Computed values

- Ba2CaSeO6 (Fm-3m): HSE06 volume 13.7 Å³/atom
- D019 Fe₃Sn, under uniaxial strain of +0.5% in the [11̄00] direction: GGA-PBEsol density of states within about 0.2 eV of the Fermi level 0.647 states/eV per atom, spin polarisation near the Fermi level -6.96 %, largest spin moment on one atom 2.247 μB, energy relative to the unstrained cell 0.169 meV/atom, uniaxial stress, positive in tension 0.734 GPa; vs measured: unstrained Fe3Sn (P63/mmc): ordered moment 2.27 μB (single crystal, for Fe, 2 K, SQUID saturation magnetisation per Fe)
- I₂Sr (P6̄2m, #189): r²SCAN calculated smallest direct gap 3.696 eV
- CaGe₂Se₄Sr (P2/m, #10), biaxial ε∥ = +2.4%, (001) plane: r2SCAN+rVV10 energy relative to the unstrained cell 7.630 meV/atom, mean in-plane stress, positive in tension 1.957 GPa
- NaYSeTe (I212121), +1.6% biaxial strain in the (001) plane, other dimensions held: HSE06 calculated band gap 3.05 eV
- CdIn₃Rh₂ (Fmmm, #69): GGA-PBEsol density of states within about 0.4 eV of the Fermi level 0.434 states/eV per atom, shear modulus (Hill average) 48.67 GPa, Young's modulus (Hill average) 127.1 GPa, highest zone-centre vibration of the computed cell 237.9 cm⁻¹, energy of mixing from RhIn2 and RhCd2 in the I4/mcm structure -23.31 meV/atom, Poisson's ratio (Hill average) 0.306
- Al₃AsNP (Imm2, #44): LDA (remark: doubtful) hole mass (harmonic mean over directions) 0.314 m_e
- AgPbCl3 (Pm): r²SCAN highest zone-centre vibration of the computed cell 225.5 cm⁻¹
- KNaS₂Zn (P3m1, #156): BEEF-vdW lowest optical phonon at the zone centre (negative if imaginary) -122.2 cm⁻¹
- LaCa (R-3m): r²SCAN density of states within about 0.2 eV of the Fermi level 1.752 states/eV per atom, mean Fermi velocity 2.782 10⁵ m/s, Drude plasma energy (mean over directions) 3.738 eV, Drude plasma energy (in the basal plane) 3.899 eV, Drude plasma energy (along c) 3.395 eV, resistivity times mean free path, ρλ (mean over directions) 11.87 10⁻¹⁶ Ω m²
- K2SnHfSe4 (P2/m): r²SCAN (remark: doubtful: the gap is so narrow that the bands may be inverted) hole mass (harmonic mean over directions) 0.291 m_e
- 1T-S₂W (P3̄m1, #164): r2SCAN+D3(BJ) density of states within about 0.4 eV of the Fermi level 0.395 states/eV per atom, highest zone-centre vibration of the computed cell 391.0 cm⁻¹
- Hg₈S₆SeTe (R3m, #160): HSEsol calculated band gap 0.00 eV
- Hg₂Te₅Zn₃ (R3m, #160): Stillinger-Weber (force field) bulk modulus 49 GPa
- Pb₇Se₄Te₃ (R3m, #160): r²SCAN calculated band gap 0.78 eV
- Ca₃CoO₆ (C2/m, #12): r²SCAN (remark: without LO-TO splitting) top optical phonon 695 cm-1
- BaGeZn (P6₃/mmc, #194): MACE-MPA-0 (machine-learned potential) lowest optical phonon at the zone centre (negative if imaginary) 59.14 cm⁻¹
- SrSc2O4 (Ama2), -0.5% biaxial strain in the (010) plane: r²SCAN energy relative to the unstrained cell 0.256 meV/atom, mean in-plane stress, positive in tension -0.489 GPa
- AlGa₃N₄ (I4̄2m, #121), biaxial ε∥ = +1.2%, (001) plane: GGA-PBEsol (remark: without LO-TO splitting) top optical phonon 690 cm-1
- CuLuSn (P6₃mc, #186): PET-MAD-S 1.6 (machine-learned potential) (remark: without LO-TO splitting) top optical phonon 183 cm-1
- MgPb₃PtTe₅ (R3m, #160): GGA-PBEsol density of states within about 0.2 eV of the Fermi level 0.384 states/eV per atom
- In3AlP2Sb2 (Cm): PET-OMAD-S (machine-learned potential) lowest optical phonon at the zone centre (negative if imaginary) 34.59 cm⁻¹
- HfSc₉Zr₂ (Immm, #71): optB88-vdW density of states within about 0.4 eV of the Fermi level 1.587 states/eV per atom
- CdSe₄TeZn₄ (R3m, #160): r²SCAN (remark: doubtful: the gap is so narrow that the bands may be inverted) hole mass (harmonic mean over directions) 0.274 m_e
- CaZnGeS4 (I-4): GGA-PBEsol hole mass (harmonic mean over directions) 0.914 m_e, shear modulus (Hill average) 21.07 GPa, Young's modulus (Hill average) 53.58 GPa, elastic constant C11 75.08 GPa, elastic constant C12 21.49 GPa
- Bi₂O₈SbV (I4̄, #82), at 10 GPa: HSE06 calculated smallest direct gap 3.481 eV
- OPb (P6₃mc, #186): r2SCAN+rVV10+SOC calculated band gap 1.80 eV; vs measured: OPb (phase not stated): band gap 2.8 eV
- K₄Sb₂Zn (R3̄m, #166): r2SCAN+SOC mean electron mass 0.25 m_e
- AgY (Cmcm, #63): GGA-PBEsol (remark: without LO-TO splitting) top optical phonon 151 cm-1
- As₄GeSTe₆ (P3̄m1, #164): r2SCAN+rVV10 (remark: without LO-TO splitting) top optical phonon 236 cm-1
- ScZrGa4 (F-43m): LDA density of states within about 0.2 eV of the Fermi level 0.422 states/eV per atom
- Ba4Zn2BiAsSb2 (Pm): r²SCAN mean electron mass 0.43 m_e